When lanthanum aluminum lead germanide (La2Al2Pb3Ge) (P3m1) (ε = +1.6% along [11-20], all other strain components zero) is calculated with DFT (PBEsol), the electronic density of states near the Fermi level (within about 0.2 eV) is 0.555 states/eV per atom, the E(ε) − E(0) is 1.672 meV/atom and the uniaxial stress (tension positive) is 1.239 GPa.
When B3 Ga1 P2 Sb2 (Amm2) is calculated with r2SCAN+SOC, the electronic density of states near the Fermi level (within about 0.2 eV) is 0.112 states/eV per atom.
We ran DFT (PBEsol) on Hf2TlC (P63/mmc) (-3% uniaxial strain along [0001]) and found that its electronic density of states near the Fermi level (within about 0.2 eV) is 0.258 states/eV per atom, its E(ε) − E(0) is 12.96 meV/atom and its uniaxial stress (tension positive) is -7.535 GPa.
We ran DFT (PBEsol) on MgIrLi2 intermetallic (I4/mmm) (remark: doubtful) and found that its electronic density of states near the Fermi level (within about 0.2 eV) is 0.478 states/eV per atom and its average Fermi velocity is 4.452 10⁵ m/s.
We ran r2SCAN-L on Mg3Lu4Ga intermetallic (P4/mmm) and found that its electronic density of states near the Fermi level (within about 0.2 eV) is 0.769 states/eV per atom.
We ran DFT (r2SCAN) on manganese palladium nitride (MnPdN2) (I-42d) (constrained to the MnNiN2 lattice) and found that its electronic density of states near the Fermi level (within about 0.2 eV) is 0.569 states/eV per atom.
We ran DFT (PBEsol) on barium germanide (BaGe) (P-1) and found that its electronic density of states near the Fermi level (within about 0.2 eV) is 0.503 states/eV per atom, its VRH shear modulus G is 15.07 GPa, its Young's modulus (Voigt–Reuss–Hill average) is 38.86 GPa, its VRH Poisson's ratio is 0.289, its longitudinal sound velocity vl (polycrystalline) is 2.936 km s⁻¹ and its aggregate shear-wave velocity VS is 1.598 km s⁻¹.
We ran DFT (r2SCAN) on NpGa2 (Fd-3m) and found that its electronic density of states near the Fermi level (within about 0.2 eV) is 0.872 states/eV per atom, its electron spin polarization in an energy window around EF is 43.48 % and its maximum spin magnetic moment on a single atom is 3.900 μB. In experiments on NpGa2 (P6/mmm), the ordered moment is 2.39 μB (for Np, Mössbauer spectroscopy and magnetization).